Simulation summary

Task: estimate the PBEsol result for trigonal ordered In0.5Sc0.5N in P3m1, trigonal (-1% uniaxial strain along [1-100]).
Answer: volume per atom 14.7 Å^3/atom

Task: estimate the PBE result for orthorhombic ordered SrHf0.5Zr0.5O3 in Amm2, orthorhombic.
Answer: volume per atom 14.4 Å^3/atom

Task: estimate the PBE result for Dy2Ni12P7 in P-6.
Answer: volume per atom 12.4 Å^3/atom

Q: What does PBE give for rhombohedral Zr3Mo3Bi2 in R32, rhombohedral?
A: The volume per atom is 19.9 Å^3/atom.

Task: estimate the PBEsol result for beta-trisilicon tetranitride (-2% biaxial strain in the (0001) plane).
Answer: volume per atom 10.2 Å^3/atom
Experimentally, unstrained Si3N4 (P63/m) has a volume of 10.42 Å³/atom (diffraction).

Task: estimate the PBEsol result for orthorhombic ordered Cd0.5Zn0.5F2 in Cmmm, orthorhombic.
Answer: volume per atom 13.4 Å^3/atom

Q: What does PBEsol give for MgCoNi2C in P4/mmm?
A: The volume per atom is 10.6 Å^3/atom.

Q: What does r²SCAN+rVV10 give for orthorhombic TiTaGeSi3 in C222, orthorhombic (-4.5% biaxial strain in the (010) plane)?
A: The volume per atom is 13.6 Å^3/atom.

Task: estimate the r²SCAN result for Ti3TaAl8 in Imm2 (+2% biaxial strain in the (010) plane).
Answer: volume per atom 16.1 Å^3/atom

Q: What does r²SCAN give for rocksalt germanium(II) selenide in Fm-3m, cubic?
A: The volume per atom is 22.0 Å^3/atom.
In experiments on GeSe (Pnma), the volume is 22.57 Å³/atom (diffraction).

Task: estimate the rigid-ion Morse (force field) result for quartz (silicon(IV) oxide) in P3221, trigonal.
Answer: volume per atom 12.7 Å^3/atom
Measurements on SiO2 (P3221) find a volume of 12.56 Å³/atom (298 K, diffraction).

Q: What does PBE give for tetragonal ZrAu2 in I4/mmm, tetragonal?
A: The volume per atom is 19.0 Å^3/atom.

Task: estimate the PBE result for orthorhombic ordered Si0.5Ge0.5 in Imm2, orthorhombic (-1% biaxial strain in the (001) plane).
Answer: volume per atom 21.7 Å^3/atom

Q: What does TPSS give for tetragonal Pb6S3Se2Te in P4/mmm, tetragonal (at 2 GPa)?
A: The volume per atom is 28.1 Å^3/atom.

Task: estimate the LDA result for hexagonal ScMn2 in P63/mmc, hexagonal.
Answer: volume per atom 12.9 Å^3/atom

Task: estimate the MACE-MPA-0 (machine-learned potential) result for CoNiIn2 in P4/mmm (-2.4% biaxial strain in the (001) plane).
Answer: volume per atom 15.2 Å^3/atom

Task: estimate the SevenNet-l3i5+D3(BJ) (machine-learned potential) result for cubic Li6NBr3 in Fm-3m, cubic.
Answer: volume per atom 16.9 Å^3/atom
As measured, it has a volume of 17.59 Å³/atom (diffraction).

Q: What does rigid-ion Morse (force field) give for orthorhombic Ba2SrTi3O9 in Cmmm, orthorhombic (-1.5% biaxial strain in the (001) plane)?
A: The volume per atom is 12.4 Å^3/atom.

Task: estimate the PBEsol result for monoclinic Ti3GeO8 in Cm, monoclinic.
Answer: volume per atom 11.2 Å^3/atom

Q: What does RPBE give for orthorhombic ZrTiNbN3 in Imm2, orthorhombic?
A: The volume per atom is 11.1 Å^3/atom.

Task: estimate the SevenNet-0 (machine-learned potential) result for tetragonal Fe3Co2Ni7 in P-4m2, tetragonal (-2.4% biaxial strain in the (001) plane).
Answer: volume per atom 10.9 Å^3/atom

Task: estimate the SevenNet-l3i5 (machine-learned potential) result for rhombohedral La3AlO6 in R32, rhombohedral.
Answer: volume per atom 15.6 Å^3/atom

Q: What does PET-OMat-S+D3(BJ) (machine-learned potential) give for orthorhombic GeSi2O6 in C222, orthorhombic?
A: The volume per atom is 14.7 Å^3/atom.

Task: estimate the PBE+D3(BJ) result for HfMoSe4 in P-3m1 (-0.75% biaxial strain in the (0001) plane).
Answer: volume per atom 21.6 Å^3/atom

Task: estimate the PBE+U result for Pb2HfTiO6 in Fm-3m (+2.25% biaxial strain in the (001) plane).
Answer: volume per atom 14.0 Å^3/atom

Q: What does PET-OMat-S (machine-learned potential) give for Gd3CSb in Pm-3m?
A: The volume per atom is 24.1 Å^3/atom.

Q: What does LDA give for monoclinic Nb3WNi4Si4 in Pm, monoclinic (-1.6% biaxial strain in the (001) plane)?
A: The volume per atom is 12.6 Å^3/atom.

Q: What does SevenNet-0 (machine-learned potential) give for tetragonal ordered Hf0.5Zr0.5O2 in P4/mmm, tetragonal?
A: The volume per atom is 11.1 Å^3/atom.

Task: estimate the vdW-DF result for monoclinic NbTi2Ni2Si3 in Pm, monoclinic.
Answer: volume per atom 14.8 Å^3/atom

Task: estimate the r²SCAN result for MnPdPtNi9 in P4mm.
Answer: volume per atom 11.6 Å^3/atom

Q: What does PBEsol give for thortveitite-type indium digermanate in C2/m, monoclinic (+3% biaxial strain in the (001) plane)?
A: The volume per atom is 13.4 Å^3/atom.
When unstrained In2Ge2O7 (C2/m) is measured, the volume is 12.73 Å³/atom (300 K, diffraction).

Task: estimate the PBEsol result for TaNb2C3 in C2/m (C2/m order with 50% unlike pairs).
Answer: volume per atom 11.0 Å^3/atom